AsSe2 (space group C2/m) by rev-vdW-DF2 => volume 25.4 Å³/atom
TiCo2CuAl2 (space group Amm2) by r2SCAN meta-GGA => volume 12.3 Å³/atom
AgSc4AlSe8 (space group P-42m), +2.4% uniaxial strain along [100] by GGA-PBEsol => volume 27.6 Å³/atom
ordered In0.5Al0.5N (space group Pmc21) by r2SCAN meta-GGA => volume 12.8 Å³/atom
CuS (space group P63/mmc) by r2SCAN meta-GGA => volume 14.7 Å³/atom; vs observed: CuS (Cmcm): volume 16.71 Å³/atom (8 K, diffraction)
CaYSe2 (space group R-3m) by MS0 => volume 25.0 Å³/atom
TiRhCuSn (space group F-43m) by LAK => volume 16.0 Å³/atom
La3TiSb5 (space group P63/mcm) by GGA-PBEsol => volume 26.6 Å³/atom